{"compound": "Bi₂S₃", "space_group": "R-3c, rhombohedral", "system": "+1.6% [0001] uniaxial strain", "method": "SOGGA", "volume [Å3/atom]": 27.0, "measured": "unstrained Bi2S3 (Pnma): volume = 24.91 Å³/atom (diffraction)"}
{"compound": "ZrCu₂Ga", "space_group": "P4/mmm, tetragonal", "method": "RPA@r²SCAN", "formation energy per atom [eV/atom]": -0.18}
{"compound": "CdZn₅S₄Se₂", "space_group": "P3m1, trigonal", "system": "[11-20]–[1-100] shear strain: +3.38%", "method": "hybrid DFT (HSE06)", "mean NN distance [Å]": 2.388, "shortest bond length from Cd to its first coordination sphere [Å]": 2.529, "d_max from Cd to its first coordination shell [Å]": 2.577}
{"compound": "Ti3HfCN3", "space_group": "P4mm", "method": "HISS", "calculated band gap Eg [eV]": 0.00}
{"compound": "SrCuAsF", "space_group": "P4/nmm, tetragonal", "method": "SevenNet-0 (machine-learned potential)", "modulus of rigidity (Hill average) [GPa]": 21.65, "Hill-averaged Young's modulus [GPa]": 57.55, "C11 [GPa]": 97.47, "C12 [GPa]": 33.20, "C13 [GPa]": 43.54, "C33 [GPa]": 72.33}
{"compound": "LuZrGe", "space_group": "P4/nmm", "method": "DFT (r2SCAN)", "density [g/cm3]": 8.473, "mean NN distance [Å]": 2.942, "lattice parameter a [Å]": 4.145, "cell length c [Å]": 7.730, "average distance from the Lu site to its 5 nearest neighbors [Å]": 2.982}
{"compound": "SiSSe", "space_group": "C2/m, monoclinic", "method": "HSE06+D3", "lattice parameter a [Å]": 11.84, "b lattice parameter [Å]": 5.694, "cell length c [Å]": 5.706, "density [g/cm3]": 2.736, "mean NN distance [Å]": 2.177, "lattice angle β of the conventional cell [deg]": 118.6, "measured": "SiSSe (phase not stated): density = 2.63 g/cm³ (orthorhombic, shock-synthesised)"}
{"compound": "Cd₂Mg₂STe₃", "space_group": "Amm2, orthorhombic", "method": "M06-SX", "calculated band gap Eg [eV]": 1.96}
{"compound": "ScAuAg2", "space_group": "I4/mmm", "method": "DFT (PBEsol)", "lattice parameter a [Å]": 4.074, "cell length c [Å]": 8.382, "density [g/cm3]": 10.93, "mean NN distance [Å]": 2.881}
{"compound": "ordered K₀.₅Na₁.₅Se", "space_group": "P-4m2, tetragonal", "method": "DFT (PBEsol)", "minimum optical phonon frequency ω_min at the Γ point (imaginary modes negative) [cm^-1]": 73.84, "directionally averaged lattice thermal conductivity κL at 300 K [W/mK]": 1.087, "lattice thermal conductivity perpendicular to the c axis at 300 K [W/mK]": 1.158, "c-axis lattice thermal conductivity at 300 K [W/mK]": 0.944, "directionally averaged lattice thermal conductivity at 300 K without isotope scattering [W/mK]": 1.090}
{"compound": "B2 KH", "system": "(001) plane strained biaxially by +2.4%, remaining dimensions unchanged", "method": "DFT (r2SCAN)", "remark": "doubtful", "minimum optical phonon frequency ω_min at the Γ point (imaginary modes negative) [cm^-1]": 380.5}
{"compound": "A15 Nb₃In", "method": "AM05", "density of states within about 0.2 eV of the Fermi energy [states/eV per atom]": 1.556}
{"compound": "ordered Sn₀.₂₅Ge₁.₇₅C", "space_group": "C2, monoclinic", "method": "DFT (r2SCAN)", "mean bond length at the Ge site for 2-fold coordination [Å]": 2.113, "mean bond length at the Sn site for 2-fold coordination [Å]": 2.265}
{"compound": "NbTaV", "space_group": "Imma, orthorhombic", "method": "MACE-MPA-0 (machine-learned potential)", "volume [Å3/atom]": 17.1}
{"compound": "InNiSb", "space_group": "F-43m, cubic", "method": "DFT (PBEsol)", "density of states within about 0.2 eV of the Fermi energy [states/eV per atom]": 0.368, "avg. Fermi velocity vF [10⁵ m/s]": 7.498, "modulus of rigidity (Hill average) [GPa]": 37.54, "Hill-averaged Young's modulus [GPa]": 99.67, "C11 [GPa]": 158.2, "C12 [GPa]": 65.40}
{"compound": "gamma-MgH2", "space_group": "Pbcn", "system": "started as Pca21", "method": "DFT (r2SCAN)", "volume [Å3/atom]": 9.8, "measured": "MgH2 (P42/mnm): volume = 10.27 Å³/atom (diffraction)"}